DFT results

* rhombohedral AuBi2K5 (R-3m): PBEsol bulk elastic modulus 16 GPa
* rhombohedral AgBrCs2 (R3m): MACE-MPA-0 (machine-learned potential) bulk elastic modulus 7 GPa
* HfNb3C4 (Pm-3m): LDA bulk elastic modulus 317 GPa
* tetragonal Hg3Se7Zn4 (I-4m2): Stillinger-Weber (force field) bulk elastic modulus 59 GPa
* trigonal Ge2Rh3 (P-3m1): PET-MAD-S 1.6 (machine-learned potential) bulk elastic modulus 183 GPa
* Mg4ZnCdO6 (C2/m): SevenNet-l3i5 (machine-learned potential) bulk elastic modulus 153 GPa
* orthorhombic Br3Cl3Cs2Li4 (I222): PET-OMAD-S (machine-learned potential) bulk elastic modulus 20 GPa
* δ′-NNb, under 5 GPa: PBEsol bulk elastic modulus 364 GPa [measured: NNb (hexagonal epsilon, P63/mmc) at ambient pressure: bulk modulus = 373 GPa (ceramic, 300 K, ultrasonic measurements)]
* tetragonal F5GaRb2 (P4/mmm): PET-MAD-S 1.6 (machine-learned potential) bulk elastic modulus 29 GPa
* orthorhombic Nb11Ni (Immm): PBEsol bulk elastic modulus 184 GPa
* Mg2AgAl (P63/mmc): PET-OMat-S (machine-learned potential) bulk elastic modulus 58 GPa
* tetragonal Ag2InO4 (I41/a): SevenNet-0 (machine-learned potential) bulk elastic modulus 119 GPa
* rhombohedral Ge3N8PbSi2 (R-3m): PBEsol bulk elastic modulus 228 GPa
* Al4InP3Se3 (Pmm2): PBEsol bulk elastic modulus 51 GPa
* tetragonal Ga2MgSc (P4/mmm): PBEsol bulk elastic modulus 74 GPa
* monoclinic Ag5Ba2BiS4Se2 (C2/m): PBEsol bulk elastic modulus 58 GPa
* trigonal Ge2PbSnTe6 (P312): rVV10 bulk elastic modulus 27 GPa
* orthorhombic AgLiS (Cmme): PBEsol bulk elastic modulus 43 GPa
* monoclinic Cr3FeV4 (C2): MACE-MPA-0 (machine-learned potential) bulk elastic modulus 224 GPa
* rhombohedral ordered Mg0.5Zn0.5S0.75Te0.25 (R3m): SevenNet-l3i5 (machine-learned potential) bulk elastic modulus 51 GPa
* tetragonal Ca2GaSr (P4mm): PET-OMAD-S (machine-learned potential) bulk elastic modulus 21 GPa
* tetragonal CaHfN2 (I-42d): MACE-MPA-0+D3(BJ) (machine-learned potential) (remark: doubtful: it relaxed to a cell whose proportions differ from the given one's by over 8%) bulk elastic modulus 119 GPa
* orthorhombic AsIn3PSb (C2221): PBEsol bulk elastic modulus 53 GPa
* Ru3PtAl4 (Pmmm): PET-OMat-S (machine-learned potential) bulk elastic modulus 194 GPa